Simulation summary

vdW-DF3-opt1 gives ordered AlP0.5As0.5 (P3m1, trigonal) a cell volume per atom of 21.8 Å³ per atom.
HSE06 predicts that CuHg2BS4 (I-4) (+1.5% uniaxial strain along [100]) has a cell volume per atom of 19.4 Å³ per atom.
PBEsol gives Fe2P2Y (I4/mmm, tetragonal) a cell volume per atom of 13.4 Å³ per atom.
PBEsol predicts that ordered Mg0.4Zn0.6S0.6Te0.4 (R3m, rhombohedral) (+1% uniaxial strain parallel to [1-100]) has a cell volume per atom of 24.1 Å³ per atom.
r2SCAN+D3(BJ) predicts that ordered ZrS0.5Se0.5Te (P3m1, trigonal) (P = 0.5 GPa) has a cell volume per atom of 27.0 Å³ per atom.
rVV10 predicts that H3ISi (Cmc2_1, orthorhombic) (P = 4 GPa) has a cell volume per atom of 15.3 Å³ per atom. Experiment gives H3ISi (P21/c) at ambient pressure a volume of 19.59 Å³/atom (diffraction).
PET-OMat-S (machine-learned potential) gives CuSiZn4 (P4/mmm, tetragonal) a cell volume per atom of 16.5 Å³ per atom.
r2SCAN gives magnesium sulphide (MgS) (P6_3mc, hexagonal) (relaxed from P63mc) a cell volume per atom of 22.6 Å³ per atom. When MgS (Fm-3m) is measured, the volume is 17.61 Å³/atom (diffraction).
r2SCAN+SOC predicts that La2Y2PSbBi2 (P2/m) has a cell volume per atom of 31.4 Å³ per atom.
LDA predicts that Cl6KMo (R-3, rhombohedral) has a cell volume per atom of 25.0 Å³ per atom.
PET-OMAD-S (machine-learned potential) gives CdS6Zn5 (Pmm2, orthorhombic) a cell volume per atom of 20.0 Å³ per atom.
HSE06 gives In2AsN (P4/mmm) (at 8 GPa) a cell volume per atom of 16.8 Å³ per atom.
rVV10 gives ditantalum carbide (Ta2C) (P-31m, trigonal) a cell volume per atom of 14.2 Å³ per atom. As measured, Ta2C (P-3m1) has a volume of 13.77 Å³/atom (293 K, diffraction).
r2SCAN predicts that iron dioxide (FeO2) (P4_2nm, tetragonal) has a cell volume per atom of 8.8 Å³ per atom. Experiment gives FeO2 (P1) a volume of 14.21 Å³/atom (diffraction).
MACE-MPA-0 (machine-learned potential) gives ordered AlAs0.25P0.75 (Pmm2, orthorhombic) a cell volume per atom of 21.3 Å³ per atom.
PBEsol gives Mg3Zn5S7Se (P3m1) a cell volume per atom of 20.8 Å³ per atom.